DFT results

| compound | symmetry | case | method | cell volume per atom [Å³/atom] | lab value |
|---|---|---|---|---|---|
| Al1 As2 Ga2 Sb1 | C222 | - | HISS | 20 | - |
| Al4 N3 P1 | Pm-3m | - | DFT (PBEsol) | 10 | - |
| CaMgScIn | F-43m | - | HSE06 hybrid DFT | 25 | - |
| Rb4OCl2 | I4/mmm | - | SevenNet-l3i5 (machine-learned potential) | 36 | - |
| Ga4PAsSb2 | Amm2 | - | HSE03 | 25 | - |
| A-type La2O3 | - | -3% axial strain in the [11-20] direction | MS1 | 16 | unstrained La2O3 (Ia-3): volume = 18.62 Å³/atom (diffraction) |
| Al1 Cd1 Ga1 Se3 Te1 | P1 | - | DFT (PBEsol) | 27 | - |
| Ga3 In2 P4 Sb1 | Cm | - | r2SCAN meta-GGA | 24 | - |